Compound  Space group  Case  Functional  Remark  V/N [A^3/atom]  experiment
NiAg7  I4/mmm  -  PBEsol  -  15.8  -
intermetallic MnRhPd6  P4/mmm, #123  -  PBEsol  doubtful  14.4  -
C12H12Br4CuN2  P-1, #2  -  r²SCAN+D3(BJ)  -  12.1  volume = 12.62 Å³/atom (120 K, diffraction)
ruthenium(VIII) oxide  C2/c, #15  P = 6 GPa  PET-MAD-S 1.6+D3(BJ) (machine-learned potential)  -  12.2  -